Simulation summary

In the lab, unstrained TiFe2 (P63/mmc) shows a volume of 12.89 Å³/atom (diffraction). At the MACE-MPA-0 (machine-learned potential) level, C14 Laves phase TiFe2 (P63/mmc) (-2% biaxial strain in the (11-20) plane) shows a cell volume per atom of 13 Å³/atom.

At the PBEsol level, orthorhombic PbSnSSe (Pmm2, #25) shows a longest center-to-vertex distance in the S coordination polyhedron of 3.253 Å.

According to PBE, CoNiCu2 (P3m1) has a cell volume per atom of 11 Å³/atom.

Experiment gives unstrained SiC (2H, P63mc) a band gap of 3.3 eV (indirect). At the GW (G0W0 from PBE) level, 2H-silicon carbide (P6_3mc, #186) (-1% biaxial strain in the (11-20) plane) shows a computed VBM–CBM gap of 3.1 eV.

At the rev-vdW-DF2 level, trigonal TiSnS2Se2 (P3m1, #156) (remark: doubtful: the gap is so narrow that the bands may be crossed or inverted) shows a computed VBM–CBM gap of 0.1 eV.

According to LDA, tetragonal ordered Sn0.25Si0.75 (P-4m2, #115) (+3% biaxial strain in the (001) plane, other dimensions held) has a softest optical mode frequency at q = 0 (negative if unstable) of 102.5 cm^-1.

According to PBE, hexagonal NaZn3Al (P6/mmm, #191) has a cell volume per atom of 18 Å³/atom.

According to PET-OMat-S (machine-learned potential), tetragonal Cu2MnGaTe4 (I-4, #82) (-0.8% biaxial strain in the (001) plane) has a cell volume per atom of 28 Å³/atom.

According to PBEsol, monoclinic HfGe4SiN8 (C2/m, #12) has a computed E_g^dir of 0.835 eV.

According to PBEsol, PdNiGeSi (Pm) (at 6 GPa) has a density of states within about 0.4 eV of the Fermi energy of 0.268 states/eV per atom.

According to PBEsol, hexagonal ordered Hf0.5Ti0.5N (P-6m2, #187) has a length of lattice vector a of 3.035 Å, a c-axis lattice parameter of 5.235 Å, a theoretical density of 10.12 g/cm3 and a mean nearest-neighbour distance of 2.171 Å.

Experimentally, CrBO3 (R-3c) has a volume of 8.59 Å³/atom (diffraction). According to PBEsol, calcite-type chromium borate has a cell volume per atom of 9 Å³/atom.

According to revPBE, tetragonal ordered Ti0.5Zr0.5C (P4/mmm, #123) has a ΔH_f of -0.8 eV/atom.

At the PBE level, orthorhombic Sc2In3AlN6 (Fmmm, #69) (+2.25% shear strain between [010] and [001]) (remark: doubtful: the k-points may have missed a band edge, or a crossing of bands) shows a hole effective mass m_h* harmonically averaged over directions of 0.604 m_e.

In experiments on GaN (P63mc), the Young's modulus is 308 GPa (single crystal), the Poisson's ratio is 0.18 (single crystal, 298 K) and the longitudinal speed of sound is 7.799 km/s (single crystal, average of measured single-crystal elastic constants). In experiments on GaN (hexagonal, P63mc), the shear modulus is 121 GPa (Voigt average of measured single-crystal stiffnesses). At the PBEsol level, B1 gallium nitride shows a G_VRH of 153.5 GPa, a Young's modulus E in the Hill approximation of 377.2 GPa, an energy difference ΔE with respect to the wurtzite phase of 437.2 meV/atom, a Poisson's ratio (Voigt–Reuss–Hill average) of 0.229 and a longitudinal acoustic velocity (polycrystalline average) of 7.686 km s⁻¹.

At the mBJ level, Hf3ZrO8 (P-4m2) (+1.6% biaxial strain in the (100) plane, other dimensions held) shows a computed E_g^dir of 5.389 eV.